compound; space group; system; functional; remark; bulk modulus [GPa]; experiment
rock-salt MgSe; -; -; PET-OMAD-S (machine-learned potential); -; 63; bulk modulus = 62.8 GPa (powder, energy-dispersive X-ray diffraction under pressure)
ZrWAl6; P4/mmm; -; SevenNet-l3i5 (machine-learned potential); -; 128; -
Sr2PBr; R-3m, #166; -; DFT (PBEsol); -; 33; -
rock-salt BaSe; -; (001) biaxial strain, ε = +1.5%; DFT (PBEsol); -; 36; unstrained BaSe (rock-salt, Fm-3m): bulk modulus = 36 GPa
B2 ScRu; -; -; DFT (PBEsol); -; 157; -
CsNa3I4; Pm-3m, #221; -; PET-OMAD-S (machine-learned potential); -; 13; -
cristobalite-type BPO4; I-4, #82; (100) biaxial strain, ε = +1%; DFT (PBEsol); -; 53; BPO4 (I-4): bulk modulus = 56 GPa (powder, high-pressure X-ray diffraction)
scheelite-type SrMoO4; I41/a; -; PET-OMAD-S (machine-learned potential); -; 69; bulk modulus = 73 GPa
WSiC2; P3m1, #156; -; DFT (PBEsol); -; 235; -
LiNi2Sn; Fm-3m; -; r2SCAN meta-GGA; -; 124; -
Mo2AsP; P-6m2; -; r2SCAN meta-GGA; -; 212; -
CaMg2C3N6; C2/m, #12; -; PET-OMAD-S (machine-learned potential); -; 88; -
rock-salt HfN; Fm-3m; -; PET-OMAD-S (machine-learned potential); -; 264; bulk modulus = 260 GPa
W3Nb2; R-3m, #166; -; DFT (PBEsol); -; 262; -
NiAs-type RhTe; -; -; DFT (PBEsol); -; 146; -
AlB2-type HfB2; -; 5 GPa; DFT (PBEsol); -; 284; HfB2 (P6/mmm): bulk modulus = 282 GPa (powder, radial X-ray diffraction under pressure)
Zr3MoN4; P-6m2, #187; -; r2SCAN meta-GGA; -; 273; -
B2 ScAg; -; -; DFT (PBE); -; 81; -
zinc-blende BeS; F-43m, #216; -; PET-OMAD-S (machine-learned potential); -; 93; bulk modulus = 105 GPa
VTaCN; P-6m2, #187; -; DFT (PBEsol); -; 276; -
wurtzite BP; -; -; DFT (PBEsol); -; 169; BP (F-43m): bulk modulus = 175 GPa (polycrystal, 298 K)
InAuPdGe; P3m1; -; SevenNet-0 (machine-learned potential); doubtful: it relaxed to a cell whose proportions differ from the given one's by over 8%; 91; -
Sc4Se3N; Pm-3m, #221; -; PET-OMAD-S (machine-learned potential); -; 103; -
NiAs-type NiTe; P63/mmc; -; MACE-MPA-0 (machine-learned potential); -; 93; bulk modulus = 103 GPa
NaLiBr2; P4/mmm, #123; -; DFT (PBEsol); -; 25; -
TiAgGa2; I-4m2, #119; -; PET-OMat-S (machine-learned potential); -; 92; -
HfTiNi2Sn2; P-4m2, #115; -; DFT (PBEsol); -; 138; -
L12 LuAl3; -; -; PET-OMAD-S (machine-learned potential); -; 65; -
NbRuN; P4/nmm; -; PET-OMat-S (machine-learned potential); -; 274; -
CoNi3Si8; Pm-3m, #221; -; PET-OMAD-S (machine-learned potential); -; 164; -
NiCuAl; I4mm, #107; -; PET-OMat-S (machine-learned potential); -; 149; -
MgZnTe2; P-4m2, #115; (001) biaxial strain, ε = -3%; DFT (PBEsol); -; 48; -